We ran r2SCAN on PdGe2Si21O48 (C2) and found that its computed VBM–CBM gap is 0.9 eV. When beryllium phosphide (BeP2) (#15) is calculated with HSE06, the computed VBM–CBM gap is 1.5 eV. When CaCO3 (#2) is calculated with HSE06, the computed VBM–CBM gap is 6.8 eV. We ran HSE06 on Nb3GeN (Cmcm) and found that its computed VBM–CBM gap is 0.0 eV. When rubidium silver hafnium selenide (Rb2Ag2HfSe4) (#21) is calculated with an optimally tuned hybrid with spin-orbit coupling, the computed VBM–CBM gap is 3.2 eV. We ran r2SCAN on GeSi31O64 (#5) and found that its computed VBM–CBM gap is 6.2 eV. We ran r2SCAN on neodymium nickel sulfide (Nd5NiS4) (#12) (remark: 4f levels left out) and found that its computed VBM–CBM gap is 0.0 eV. We ran r²SCANh on Zr3Mo8SiO32 (#5) and found that its computed VBM–CBM gap is 3.8 eV. We ran HSE06 on rubidium technetium nitride (Rb3TcN3) (#14) and found that its computed VBM–CBM gap is 2.2 eV. We ran HSE06+D3 on bismuth scandium indium sulfide (BiSc16In15S48) (#1) and found that its computed VBM–CBM gap is 2.6 eV. We ran r²SCANh on CoSb2-type IrN2 and found that its computed VBM–CBM gap is 1.1 eV. We ran HSE06 on TaSbO4 (P-1) and found that its computed VBM–CBM gap is 3.8 eV. Measurements on TaSbO4 (Pna21) find a band gap of 3.7 eV (powder, diffuse reflectance). When lanthanum gold bromide (La4AuBr5) (#12) is calculated with HSE06, the computed VBM–CBM gap is 0.0 eV. When MgCd4Te5 (I-4) is calculated with HSE06, the computed VBM–CBM gap is 1.9 eV. When hafnium zirconium nitride (Hf4ZrN4) (#87) is calculated with HSE06, the computed VBM–CBM gap is 0.0 eV. When Cd15ReO8Te8 (#5) is calculated with HSE06, the computed VBM–CBM gap is 0.0 eV.